Task: estimate the SevenNet-l3i5 (machine-learned potential) result for orthorhombic KScZr₂O₆ in Amm2, orthorhombic.
Answer: volume 15 Å³/atom

Task: estimate the r2SCAN result for La6AlSb in P4/mmm.
Answer: volume 31 Å³/atom

Task: estimate the PBE result for cubic Li₆CoCl₈ in Fm3̄m, cubic (-0.8% isotropic strain within the (111) plane).
Answer: volume 18 Å³/atom
Measurements on unstrained Li6CoCl8 (Fm-3m) find a volume of 17.99 Å³/atom (diffraction).

Q: What does LDA give for rhombohedral Ge₂SiC in R3m, rhombohedral?
A: The volume is 15 Å³/atom.

Task: estimate the PET-MAD-S 1.6 (machine-learned potential) result for 4H-ZnS (input structure: variant 1 in space group P63mc).
Answer: volume 20 Å³/atom
Experiment gives it a volume of 19.81 Å³/atom (4-layer polytype, diffraction).

Q: What does vdW-DF-C09 give for arsenolamprite (As) (at p = 2 GPa)?
A: The volume is 21 Å³/atom.
Experiment gives As (Cmce) at ambient pressure a volume of 22.13 Å³/atom (diffraction).

Task: estimate the PET-MAD-S 1.6+D3(BJ) (machine-learned potential) result for monoclinic ZrPtS₄ in P2/m, monoclinic.
Answer: volume 21 Å³/atom

Q: What does PET-OMat-S (machine-learned potential) give for triclinic MnIrB₂P₂ in P1, triclinic (at p = 2 GPa) (remark: doubtful: this method may have relaxed the cell to another structure than the given one)?
A: The volume is 11 Å³/atom.

Task: estimate the r²SCAN+D3(BJ)-ATM result for tetragonal Ba₃SnTi₂O₉ in P4/mmm, tetragonal.
Answer: volume 13 Å³/atom

Task: estimate the PBEsol result for cubic Te in Pm3̄m, cubic (+0.75% isotropic strain within the (110) plane).
Answer: volume 31 Å³/atom
Experiment gives unstrained Te (P3121) a volume of 33.94 Å³/atom (diffraction).

Task: estimate the PET-OMat-S+D3(BJ) (machine-learned potential) result for monoclinic NbAs₂ in C2/m, monoclinic (+0.5% [100] uniaxial strain).
Answer: volume 18 Å³/atom
In experiments on unstrained NbAs2 (C2/m), the volume is 18.01 Å³/atom (295 K, diffraction).

Task: estimate the r2SCAN result for orthorhombic BaSrHf₂O₆ in Cmmm, orthorhombic.
Answer: volume 14 Å³/atom

Q: What does PBEsol give for hexagonal HfZr in P6̄m2, hexagonal?
A: The volume is 22 Å³/atom.

Q: What does rigid-ion Morse (force field) give for cubic Ni₂GeO₄ in Fd3̄m, cubic (-1.6% isotropic strain within the (001) plane)?
A: The volume is 10 Å³/atom.

Q: What does MACE-MPA-0 (machine-learned potential) give for tetragonal Ca₂TiSnO₆ in P4/mmm, tetragonal?
A: The volume is 13 Å³/atom.

Q: What does PBEsol give for Pb2NbSnO6 in I4mm?
A: The volume is 15 Å³/atom.